Ga4As2O9 in No. 53, N-for-O substitution (N_O)
functional: r²SCAN, against HSE06's band edges
donor level below the CBM: 2.94 eV
acceptor level above the VBM: 2.85 eV
N defect level depth (deepest level): 1.34 eV

ZnMoO4 in P2/c
functional: HSE06
V/N: 11.0 A^3/atom
measured: ZnMoO4 (P-1): volume = 14.27 Å³/atom (diffraction)